Calculated properties

## rhombohedral FePdF6 in #148
SCAN results
DOS near EF (about ±0.2 eV): 0.365 states/eV per atom
spin polarisation in the vicinity of the Fermi level: 82.88 %
maximum spin magnetic moment on a single atom: 4.205 μ_B

## tetragonal TaCu4Al3 in #123
AM05 results
calculated bandgap: 0.00 eV

## hexagonal HfCuIn in #189, ε_biax = +1% in the (0001) plane
DFT (PBEsol) results
volume per atom: 17.8 Å³ per atom

## tetragonal Zn3SeTe2 in #119
DFT-LDA results
B0: 65 GPa

## Tl4F3Br in Pmmm
SCAN results
remark: doubtful: it includes the strain energy of another functional's geometry
formation energy from the elements: -1.47 eV atom⁻¹

## cubic Mn3Sn in #225
hybrid DFT (HSE06) results
remark: not the ground state
DOS near EF (about ±0.2 eV): 0.545 states/eV per atom
spin polarisation in the vicinity of the Fermi level: -69.41 %
maximum spin magnetic moment on a single atom: 4.316 μ_B
experiment: Mn3Sn (hexagonal, AB-stacked breathing kagome, P63/mmc): ordered moment = 3 μB (for Mn, neutron diffraction)

## TaMo2S5Te in P3m1
rev-vdW-DF2 results
remark: without LO-TO splitting
highest-frequency Γ mode without LO–TO splitting: 439 1/cm

## monoclinic ordered Y3Sc0.5Ga0.5N4 in #10
DFT (PBEsol) results
50th-percentile optical transition energy: 3.554 eV

## orthorhombic CaIrSiSn in #36, at 2 GPa
DFT (r2SCAN) results
DOS near EF (about ±0.2 eV): 0.278 states/eV per atom

## cubic Ca3GeO5 in #215, ε_biax = -1.5% in the (001) plane
hybrid DFT (HSE06) results
volume per atom: 14.3 Å³ per atom

## hexagonal CoCuSn3 in #186
DFT (PBEsol) results
formation energy from the elements: -0.09 eV atom⁻¹

## trigonal B2PAs in #156, ε_biax = -1.2% in the (0001) plane
DFT (PBEsol) results
a: 3.233 angstrom
cell parameter along the c axis: 5.435 angstrom
ρ: 4.305 g cm⁻³
average nearest-neighbour interatomic distance: 1.976 angstrom
smallest first-neighbour distance of boron: 1.960 angstrom
distance from boron to the furthest atom in its first coordination sphere: 2.086 angstrom